First-principles data

r2SCAN predicts that Pd6NiTa2 (P42/mnm) has a mean atomic volume of 14.8 Å^3/atom.
r2SCAN predicts that SnZnCuTi (Pmmm) has a mean atomic volume of 15.9 Å^3/atom.
r2SCAN gives Ga4Zn4Sr3 (Immm) a mean atomic volume of 22.8 Å^3/atom.
r2SCAN predicts that PtInS (Pmn21) has a mean atomic volume of 20.1 Å^3/atom.
r²SCAN+rVV10 gives Ag2Te3 (R-3m) a mean atomic volume of 25.4 Å^3/atom.
r2SCAN predicts that Zn10Ni2Y (Fmmm) has a mean atomic volume of 14.4 Å^3/atom.
r2SCAN gives Ti5Ir4Pt (P4/mmm) a mean atomic volume of 15.0 Å^3/atom.
r²SCAN+rVV10 predicts that Cu2K2RbCl7 (I4/mmm) has a mean atomic volume of 23.9 Å^3/atom.
r2SCAN predicts that La2Pt4AlSn3 (P-4m2) has a mean atomic volume of 22.0 Å^3/atom.
r2SCAN predicts that Sn2LiSeS3 (R-3m) has a mean atomic volume of 23.4 Å^3/atom.
r2SCAN gives Ni2Eu2Br (P-6m2) a mean atomic volume of 23.6 Å^3/atom.
r²SCAN+rVV10 gives GaYTl2Cl6 (R-3) a mean atomic volume of 29.8 Å^3/atom.
r²SCAN+U predicts that TiSc2MnO6 (R3) has a mean atomic volume of 11.3 Å^3/atom.
r2SCAN predicts that SnGa2Au4Sr (R-3m) has a mean atomic volume of 21.7 Å^3/atom.
r2SCAN predicts that PaTlF6 (R-3m) has a mean atomic volume of 18.7 Å^3/atom.
r2SCAN gives GaIn3Ti12 (P4/mmm) a mean atomic volume of 18.2 Å^3/atom.
r2SCAN predicts that AlZnMn4C2 (P-6m2) has a mean atomic volume of 11.4 Å^3/atom.
r2SCAN predicts that UAg3S4 (P2/c) has a mean atomic volume of 20.4 Å^3/atom.
r2SCAN gives Sn2AgCa4Na (R-3m) a mean atomic volume of 28.1 Å^3/atom.
r2SCAN predicts that Na3CrV2Se6 (C2/m) has a mean atomic volume of 20.9 Å^3/atom.
r²SCAN+rVV10 predicts that CdSbAt (P21/m) has a mean atomic volume of 39.0 Å^3/atom.
r2SCAN predicts that GaIrFe2 (F-43m) has a mean atomic volume of 13.0 Å^3/atom.
r²SCAN+rVV10 predicts that dicesium telluride (Cs2Te) (Pnma) has a mean atomic volume of 48.6 Å^3/atom.
r²SCAN+U gives Cr3Ca5O12 (Pnma) a mean atomic volume of 13.8 Å^3/atom.
r2SCAN gives WAc2N4 (C2/m) a mean atomic volume of 17.4 Å^3/atom.
r2SCAN predicts that Cd2SrGe2 (I4/mmm) has a mean atomic volume of 23.9 Å^3/atom. Experiment gives it a volume of 24.18 Å³/atom (diffraction).
r2SCAN gives AgS2 (P2/c) a mean atomic volume of 20.9 Å^3/atom.
r²SCAN+U gives VHfSc2O6 (R3) a mean atomic volume of 11.8 Å^3/atom.
r2SCAN predicts that Au2Pd3V2 (P-1) has a mean atomic volume of 15.4 Å^3/atom.
r²SCAN+U+rVV10 predicts that caesium tetraiodoferrate(III) (CsFeI4) (P21/c) has a mean atomic volume of 43.1 Å^3/atom. Measurements on CsFeI4 (P21/c) find a volume of 43.56 Å³/atom (diffraction).
r²SCAN+U predicts that SnCrO2 (R-3m) has a mean atomic volume of 13.3 Å^3/atom.
r2SCAN gives In3Zn4Sr2Ge (P-4m2) a mean atomic volume of 23.1 Å^3/atom.